DFT results

RuMnSi₂ in P2₁, monoclinic
functional: PET-OMat-S (machine-learned potential)
volume: 13 Å³ per atom

Mo6Co7 in R-3m
functional: EAM (force field)
volume: 14 Å³ per atom
experiment: volume 12.90 Å³/atom (diffraction)

TeSe in F-43m
functional: AM05
volume: 37 Å³ per atom

NaGaCl3Br in Cm, Cm order with 50% unlike pairs
functional: r²SCAN
volume: 30 Å³ per atom

NbYSe₄ in I4₁/a, tetragonal, at 6 GPa
functional: r²SCAN
volume: 24 Å³ per atom

WCu₂MgN₄ in I4̄2m, tetragonal, +3% uniaxial strain along [100]
functional: PET-MAD-S 1.6 (machine-learned potential)
volume: 12 Å³ per atom

CuTcF₆ in R3̄, rhombohedral, +1.5% biaxial strain in the (0001) plane
functional: r²SCAN
volume: 12 Å³ per atom

V2MoGe6 in C222
functional: HSE06
volume: 14 Å³ per atom

AlCu₄Sc₅ in P4/mmm, tetragonal
functional: HSE06
volume: 18 Å³ per atom

Au₆Ba₂SiGe in P4mm, tetragonal
functional: r²SCAN
volume: 23 Å³ per atom

SnTi₂PbO₆ in Fm3̄m, cubic, at 8 GPa
functional: GGA-PBEsol
volume: 12 Å³ per atom

Br (bromine) in I4̄3m, cubic
functional: LDA
volume: 44 Å³ per atom
experiment: Br (Cmce): volume 33.99 Å³/atom (250 K, diffraction)

Ca2CuO3 in Immm, at 20 GPa
functional: GGA-PBEsol
volume: 11 Å³ per atom
experiment: Ca2CuO3 (Immm) at ambient pressure: volume 12.56 Å³/atom (diffraction)

W₃S₂Se₂Te₂ in P3m1, trigonal, at 1 GPa
functional: HSE06+D3
volume: 21 Å³ per atom

BiCsS₂ in R3m, rhombohedral
functional: WC
volume: 30 Å³ per atom

Ga₂ZnIr₂Co₂Fe in P4mm, tetragonal
functional: MACE-MPA-0 (machine-learned potential)
volume: 13 Å³ per atom

Al₂GaPdIr₂Zr₃ in Amm2, orthorhombic
functional: GGA-PBEsol
volume: 17 Å³ per atom

Co₃V in P6₃/mmc, hexagonal, -3% biaxial strain in the (0001) plane
functional: PET-OMat-S (machine-learned potential)
volume: 10 Å³ per atom
experiment: unstrained Co3V (P6/mmm): volume 11.21 Å³/atom (diffraction)

Al₂InYN₄ in C2/m, monoclinic
functional: GGA-PBEsol
volume: 11 Å³ per atom

WPO₅ in C2/c, monoclinic
functional: HSE06
volume: 13 Å³ per atom
experiment: WPO5 (Pna21): volume 13.67 Å³/atom (diffraction)

Cd₆S₂Se₃Te in Cm, monoclinic, +1.6% biaxial strain in the (001) plane
functional: MACE-MPA-0 (machine-learned potential)
volume: 30 Å³ per atom

Hg2Zn4SeTe5 in P3m1
functional: r²SCAN
volume: 30 Å³ per atom

B11 AuTi, +1.5% biaxial strain in the (110) plane
functional: PET-OMAD-S (machine-learned potential)
volume: 17 Å³ per atom
experiment: unstrained AuTi (Pm-3m): volume 17.23 Å³/atom (diffraction)

C12H14N2O2Te4 in P21/c
functional: HSE06+D3
volume: 13 Å³ per atom